At the DFT-PBEsol level, orthorhombic TiGe [Cmcm] shows a mean atomic volume of 16 Å3/atom.
According to HSE06+D3(BJ), 1T-NbTe2 [P-3m1] (at 1 GPa) (remark: without LO-TO splitting) has a highest optical phonon frequency at Γ of 286 cm⁻¹. Experiment gives NbTe2 (monoclinic distorted 1T, C2/m) at ambient pressure a highest zone-centre phonon of 254.1 cm⁻¹ (Raman spectroscopy).
According to hybrid DFT (HSE06), tetragonal LaSi₂NbO₈ [I4̄] has a theoretical minimum direct band gap of 3.922 eV.
According to r2SCAN+SOC, trigonal MoSiC₂ [P3m1] has a formation energy of 0.1 eV per atom.
According to DFT (r2SCAN), rhombohedral CuGePTe [R3m] has a DOS within ~0.2 eV of EF of 0.291 states/eV per atom and a Fermi-surface average of vF of 4.302 10⁵ m/s.
According to hybrid DFT (HSE06), monoclinic Y₂Ag₂SeS₃ [Cm] has a formation energy of -1.5 eV per atom.
At the DFT (r2SCAN) level, tetragonal Au₄ZrS₄ [I4̄2m] shows a formation energy of -0.4 eV per atom.
According to DFT-PBEsol, monoclinic CaPb₂SnTe₄ [P2/m] (under uniaxial strain of +2.4% in the [001] direction, other dimensions fixed) has a softest optical mode frequency at q = 0 (negative if unstable) of 15.77 cm⁻¹.